cinnabar-type mercuric selenide (space group #154) by r2SCAN+D3(BJ) → atomic volume 26.4 Å³ per atom; vs expt.: HgSe (F-43m): volume = 27.98 Å³/atom (diffraction)
TiMo2Se6 (space group #156), -0.5% biaxial strain parallel to (0001) by HSE06+D3(BJ) → electronic DOS in a window of about ±0.2 eV centered on the Fermi energy 0.093 states/eV per atom, strain energy 0.702 meV atom⁻¹, mean in-plane stress (negative in compression) -1.202 GPa